Formula & Space group & System & Functional & Remark & Result & measured \\
\hline
hcp Hf & No. 194 & 4.5 GPa & DFT-PBEsol & - & cell parameter a 3.115 angstrom; unit cell dimension c 4.942 angstrom; density 14.28 g cm⁻³; mean nearest-neighbor separation 3.056 angstrom; shortest Hf–neighbor distance in the first coordination shell 3.056 angstrom; maximum first-shell bond length around hafnium 3.115 angstrom & Hf (hcp, P63/mmc) at ambient pressure: density 13.31 g/cm³; Hf (hexagonal, P63/mmc) at ambient pressure: a = 3.2 Å \\
Mg$_5$Zn$_2$O$_7$ & No. 166 & uniaxial ε_[11$\bar{2}$0] = -2.25%, ε$_⊥$ = 0 & CHGNet 0.3.0 (machine-learned potential) & - & energy relative to the unstrained structure 3.855 meV/atom; σ (uniaxial, tension positive) -5.805 GPa & - \\
GaB$_7$N$_8$ & No. 44 & 0.5 GPa & B3LYP & - & calculated bandgap energy 2.80 eV & - \\
LiNO3 & R-3c & - & MACE-MPA-0 (machine-learned potential) & without LO-TO splitting & highest-frequency Γ mode without LO–TO splitting 1327 cm^-1 & highest zone-centre phonon 1385 cm⁻¹ (single crystal, polarized Raman spectroscopy) \\
RuIr & P-3m1 & - & DFT-PBE & - & density 17.20 g cm⁻³; mean nearest-neighbor separation 2.655 angstrom; cell parameter a 2.738 angstrom; unit cell dimension c 8.722 angstrom; avg. NN distance at the Ir site (12 neighbors) 2.735 angstrom & - \\
NiAl & No. 187 & with the lattice vectors of NiPt & LAK & - & total magnetic moment per atom 0.00 Bohr magnetons per atom & - \\
AlB$_2$N$_3$ & No. 42 & 1 GPa & rev-vdW-DF2 & - & V/N 10.5 Å³ per atom & - \\
Sn$_4$C$_9$Si$_3$ & No. 156 & 8 GPa & revTPSS & - & electronic DOS in a window of about ±0.4 eV centered on the Fermi energy 0.177 states/eV per atom & - \\
Si7C & Amm2 & -2.4% biaxial strain in the (001) plane & GFN1-xTB (tight binding) & - & V/N 18.6 Å³ per atom & - \\
Cd$_4$As$_2$Se & No. 187 & - & MACE-MPA-0 (machine-learned potential) & - & compression modulus 39 GPa & - \\
Sr2TiPbO6 & P4/mmm & - & r2SCAN+rVV10 & - & calculated bandgap energy 1.67 eV & - \\
AlB$_5$N$_6$ & No. 155 & - & DFT-PBEsol & - & calculated bandgap energy 3.75 eV & - \\